Computed values

- LaAg2O4 (I41/a), on the lattice of LaCu2O4: DFT (r2SCAN) calculated band-gap energy 0.00 eV
- Be3Zn3Se5Te (P3m1): Hartree-Fock calculated band-gap energy 7.77 eV
- CsAgAu2Se2 (C2/m), +1.6% biaxial strain in the (001) plane: DD-RSH-CAM calculated band-gap energy 3.39 eV
- Cu3CoPt2Ni2 (Pmmm): DFT (r2SCAN) calculated band-gap energy 0.00 eV
- BaZn2 (Imma): DFT (r2SCAN) calculated band-gap energy 0.00 eV
- B20 PtAl (P213), -1.6% uniaxial strain along [001]: WC calculated band-gap energy 0.00 eV; vs observed: unstrained PtAl (cubic chiral B20 (FeSi type), P213): band gap = 0 eV (metallic, no gap)
- stibnite antimony sulfide, -0.75% uniaxial strain along [001]: HSE06+D3(BJ) calculated band-gap energy 1.81 eV; vs observed: unstrained Sb2S3 (Pnma): band gap = 1.62 eV
- CsVN2 (Fd-3m): DFT (PBEsol) calculated band-gap energy 0.56 eV
- Ba2SrWO6 (C2/m): revM06 calculated band-gap energy 6.29 eV
- MnCo2Ge (Fm-3m), -3% biaxial strain in the (001) plane: DFT (PBEsol) calculated band-gap energy 0.00 eV; vs observed: unstrained MnCo2Ge (L21 Heusler, Fm-3m): band gap = 0 eV (metallic, no gap)
- rock-salt zinc(II) oxide, -1.5% uniaxial strain along [001]: WC calculated band-gap energy 0.82 eV; vs observed: unstrained ZnO (wurtzite, P63mc): band gap = 3.38 eV
- sulphur trioxide (SO3) (P6322): hybrid DFT (HSE06) calculated band-gap energy 0.90 eV
- Ti3S4Te2 (P-3m1), -0.75% biaxial strain in the (0001) plane: HSE06+D3(BJ) calculated band-gap energy 0.00 eV
- In4Ga3P3As4 (R3m), at 4.5 GPa: DFT (r2SCAN) calculated band-gap energy 0.58 eV
- InGa3P4 (P3m1): hybrid DFT (HSE06) calculated band-gap energy 1.74 eV
- Ga2AlP3 (Cm), +1% biaxial strain in the (010) plane: PBE0@PBE calculated band-gap energy 2.76 eV